{"compound": "AgAuN₂O₆", "space_group": "P2", "system": "at 4 GPa", "method": "PBEsol", "longest distance from N to its first shell of neighbours [Å]": 1.293, "change in volume [%]": -8.732}
{"compound": "Ti₃NiS₆", "space_group": "R3̄", "system": "+3% uniaxial strain along [1-100], other dimensions held", "method": "r2SCAN", "density of states within about 0.2 eV of the Fermi level [states/eV per atom]": 0.355, "energy relative to the unstrained cell [meV/atom]": 7.142, "uniaxial stress, positive in tension [GPa]": 4.719}
{"compound": "SeO₂Br₂", "space_group": "P4/mmm", "system": "on the lattice of TeO2Br2", "method": "PBEsol", "theoretical band gap [eV]": 0.0}
{"compound": "VCd", "space_group": "P2₁/m", "method": "PBEsol", "net moment [μB/atom]": 0.1}
{"compound": "Ge₂Si₇C", "space_group": "Imm2", "system": "+3% shear strain between [010] and [100]", "method": "r2SCAN", "energy relative to the unstrained cell [meV/atom]": 2.981, "shear stress [GPa]": 1.725}
{"compound": "MgSnN₂O₈", "space_group": "C2/m", "method": "DD-PBE0", "theoretical band gap [eV]": 5.1}
{"compound": "Ga3Al4N3As4", "space_group": "Imm2", "system": "+4.5% shear strain between [010] and [001]", "method": "r2SCAN", "mean distance to the nearest neighbour [Å]": 2.155, "shortest distance from Al to its first shell of neighbours [Å]": 2.008, "longest distance from Al to its first shell of neighbours [Å]": 2.403}
{"compound": "Ba₂WInO₆", "space_group": "Fm3̄m", "method": "LDA", "volume [Å³/atom]": 14}
{"compound": "LuCu7O12", "space_group": "Im-3", "method": "PBEsol+DMFT", "theoretical band gap [eV]": 0.0}
{"compound": "SrPtTeO₆", "space_group": "P312", "method": "r2SCAN0", "theoretical smallest direct gap [eV]": 5.269}
{"compound": "MnCo2Mg3", "space_group": "P4/mmm", "system": "on the lattice of MnCo2Tl3", "method": "SevenNet-0 (machine-learned potential)", "elastic constant C44 [GPa]": 32.62, "Poisson's ratio (Hill average)": 0.142, "longitudinal speed of sound in a polycrystal [km/s]": 3.529, "transverse speed of sound in a polycrystal [km/s]": 2.280, "elastic Debye temperature [K]": 282.8}
{"compound": "Mg3WAu12", "space_group": "P4/mmm", "method": "TM", "density of states within about 0.4 eV of the Fermi level [states/eV per atom]": 0.580}
{"compound": "Cd₅SSeTe₃", "space_group": "R3m", "system": "+1.5% biaxial strain in the (0001) plane", "method": "PET-OMat-S (machine-learned potential)", "volume [Å³/atom]": 33}
{"compound": "V₂RhCo", "space_group": "P4/mmm", "method": "HSE06", "remark": "without LO-TO splitting", "top optical phonon [cm-1]": 313}
{"compound": "Cs₂KRhF₆", "space_group": "Fm3̄m", "method": "LDA", "mean electron mass [m_e]": 1.90}
{"compound": "Y₅Rh₂O₁₂", "space_group": "C2/m", "method": "PBEsol+DMFT", "largest lasting moment of a d shell in the paramagnet [μB]": 0.865, "largest instantaneous moment of a d shell [μB]": 1.545, "mass enhancement of the quasiparticles": 2.177}
{"compound": "YNi₂Mg₃", "space_group": "P6/mmm", "method": "r2SCAN", "lattice constant a [Å]": 5.581, "lattice constant c [Å]": 4.115, "density [g/cm³]": 4.178, "mean distance to the nearest neighbour [Å]": 2.715}
{"compound": "SrCuFe₂F₈", "space_group": "Cmmm", "method": "r2SCAN", "lattice constant a [Å]": 7.062, "lattice constant b [Å]": 7.169, "lattice constant c [Å]": 6.450, "density [g/cm³]": 4.219, "mean distance to the nearest neighbour [Å]": 2.041}
{"compound": "epsilon-TaN", "space_group": "P6̄2m", "measured": "volume 11.34 Å³/atom (diffraction)", "method": "PBEsol", "volume [Å³/atom]": 11}
{"compound": "Sr2CrSbO6", "space_group": "C2/m", "system": "spins 120° spiral", "method": "AM05+U", "net moment [μB/atom]": 0.0}
{"compound": "Ca₄Ir₂RhPtN₄", "space_group": "Fmmm", "method": "TPSS", "density of states within about 0.4 eV of the Fermi level [states/eV per atom]": 0.344}
{"compound": "Al₂SSeTe", "space_group": "Cm", "system": "on the lattice of Ga2SSeTe", "method": "PBEsol", "shear modulus (Hill average) [GPa]": 18.28, "Young's modulus (Hill average) [GPa]": 45.39, "Poisson's ratio (Hill average)": 0.242, "longitudinal speed of sound in a polycrystal [km/s]": 3.774, "transverse speed of sound in a polycrystal [km/s]": 2.202}
{"compound": "CB₄Cl₆O", "space_group": "R3m", "system": "at 1 GPa", "method": "rMS-RPBEl", "remark": "doubtful", "hole mass (harmonic mean over directions) [m_e]": 6.422}
{"compound": "MgV2O5", "space_group": "Cmcm", "system": "+3.38% shear strain between [001] and [100]", "method": "PBEsol+SOC", "largest spin moment on one atom [μB]": 0.985, "largest orbital moment on one atom, in size [μB]": 0.027}